First-principles data

WC gives the (10-10) hexagonal close-packed iridium surface (11.9 Å thick film) a theoretical band gap of 0.00 eV. As measured, bulk Ir (fcc, Fm-3m) has a band gap of 0 eV (a metal, no gap).
DFT (LDA) predicts that Mg2CdZn3O6 (R3) (remark: doubtful) has a hole mass (harmonic mean over directions) of 0.632 m_e.
DFT-PBE gives the (100) surface of Nb3Co8 (C2/m) (12.0 Å film) a density of states within about 0.2 eV of the Fermi level of 1.230 states/eV per atom, a spin polarisation near the Fermi level of -43.14 % and a largest spin moment on one atom of 1.499 μB.
CHGNet 0.3.0 (machine-learned potential) gives the (10-10) beta-tantalum heminitride surface (9.1 Å thick film) a surface energy of 1.62 J/m².
DFT-PBE gives a nickel-on-gallium substitution (Ni_Ga) in Ga2AlAs3 (I-4m2) (1 out of 10) (remark: doubtful: the moment doesn't fit the electron count, so bands are partly filled on this k-mesh) a net spin moment of the cell of 2.755 μB and a largest spin moment on one atom of 1.031 μB.
r2SCAN+D3(BJ)-ATM predicts that Al substituting for Sn (next to 6 As) in Sn4As3P (Pm-3m) (1 in 16) has a density of states within about 0.4 eV of the Fermi level of 0.312 states/eV per atom.
DFT (r2SCAN) predicts that ordered PbSe0.5S0.5 (P4/mmm) has a volume of 27.9 Å³ per atom.
hybrid DFT (HSE06) predicts that CrPSe4 (C2/m) has a theoretical band gap of 0.96 eV.
DFT-PBEsol predicts that neutral hydrogen at an interstitial site (H_i) in rutile stannic oxide (P4_2/mnm) (24 atoms per supercell) has a theoretical widest gap near the Fermi level of 1.064 eV and a theoretical gap between filled and empty levels of 0.000 eV. As measured, undoped SnO2 (P42/mnm) has a band gap of 3.6 eV (300 K, optical).
rVV10 predicts that C49 titanium disilicide has a density of states within about 0.2 eV of the Fermi level of 0.266 states/eV per atom.
hybrid DFT (HSE06) gives Al substituting for Zn (site 3 of 3) in MgCd2Zn3O6 (P3m1) (16.7% Al) (remark: doubtful) a net spin moment of the cell of 0.000 μB and a largest spin moment on one atom of 0.000 μB.
DFT-PBEsol predicts that a lead-on-antimony substitution (Pb_Sb) (site 2 of 2) in PtBiSb (R3) (1 out of 8) has a lattice constant a of 9.368 Å, a lattice constant c of 11.38 Å, a mean distance from the doped site to its 4 nearest neighbours of 2.801 Å and a change in volume per atom of 0.683 %.